DFT results

Ca2Cu12Zn5 [R-3m, #166] by r²SCAN, for the best-conducting or the mean polarisation -> energy of the first plasmon for the polarisation of highest conductivity or averaged over polarisations 11.35 eV
MnSn(BO3)2 [R-3] by r²SCAN -> net magnetization 0.0 μB/atom; vs experiment: saturation moment per atom 0.502 μB (powder, in a saturating field, 1.8 K, saturation magnetization in fields up to 14 T)
La3InO6 [Cmc21] by r²SCAN -> a-axis lattice thermal conductivity at room temperature (r2SCAN, phonon BTE) 2.99 W m⁻¹ K⁻¹, b-axis κ_l at room temperature obtained by solving the BTE with the r²SCAN functional 2.63 W m⁻¹ K⁻¹, c-axis lattice thermal conductivity at room temperature from the Boltzmann transport equation with r2SCAN 3.88 W m⁻¹ K⁻¹, phonon mean free path at 50% cumulative lattice thermal conductivity at room temperature (BTE, r2SCAN) 45.6 nm, directionally averaged lattice thermal conductivity κ_l at room temperature for a monoisotopic composition (Peierls–Boltzmann equation, r2SCAN) 3.17 W m⁻¹ K⁻¹, four-phonon contribution to the total scattering rate of heat-carrying phonons at room temperature (BTE, r2SCAN) 6.8 %
BiAuO2 [C2/c, #15] by G₀W₀@r²SCAN (with r²SCAN's spin-orbit coupling added) -> calculated lowest direct G₀W₀ quasiparticle gap including SOC 2.84 eV, calculated energy of the minimum direct gap above E_g in G₀W₀ with SO coupling 0.00 eV